First-principles data

Crystal; Symmetry; measured; Method; Remark; Result
β-BiFeO3; Pnma; -; r2SCAN+U; -; "shear modulus 76 GPa; Young's modulus 200 GPa"
Cs₄KAu₃Cl₂; P4mm; -; HSE; -; theoretical band gap 0.92 eV
RbNbTe₂; P6₃/mmc; -; r²SCAN; -; "density 6.06 g/cm³; energy above competing phases 108 meV/atom; cohesive energy 3.69 eV/atom"
Dy₂O₂(CN₂); P3̄m1; -; DD-r2SCANH; 4f levels left out; theoretical band gap 6.15 eV
Zn₂VO₄F; Pmn2₁; -; r2SCAN+rVV10; -; formation energy -2.11 eV/atom
Mg₈Hg₃NbTe₁₂; P1; -; r2SCAN+rVV10; -; formation energy -0.66 eV/atom
TaW₂Mo₂; P4/nmm; -; r²SCAN; -; formation energy -0.12 eV/atom
Hf₅C₄N(010) surface; Immm; -; r²SCAN; -; work function 3.41 eV
Mo9HgB9; Imma; -; r²SCAN; -; formation energy -0.46 eV/atom
(H₃O)₈NiSn₃Cl₂₄·32H₂O; P1̄; -; an optimally tuned hybrid (PBE-based, with a spin-orbit correction); -; theoretical excess of the least direct gap over the band gap, by the optimally tuned hybrid 0.00 eV
MgZn₂O₃; P2₁/c; MgZn2O3 (alloy, P63mc): band gap = 3.99 eV (film, optical transmission); r²SCAN; -; theoretical band gap 2.15 eV
Ni₂Al₂O₂(AsO₃)(AsO₄); P2₁/m; -; r2SCAN+U; -; "largest atomic moment 1.70 μB; magnetisation 0.00 T; lead of parallel spins over the best other order -2 meV per magnetic atom"
Ag₁₅Co₁₅In₂Sb₂O₃₈; P3; -; r2SCAN+U+rVV10; -; net magnetic moment 0.00 μB/atom
Zr₂Ta₂W₃O₂; I4/mmm; -; r2SCAN+rVV10; -; formation energy -1.21 eV/atom
Ca₁₇CuMo₅ReO₃₆(11̄2) surface; P1; -; r²SCAN; -; surface energy 1.01 J/m2
HfGeO4; C2; -; derived from HSE06, and from the study of self-trapping (r2SCAN, with the carrier's self-interaction removed), with any spin-orbit correction; -; theoretical band gap, with any spin-orbit shift, less the depth of the self-trapped electron's level 2.26 eV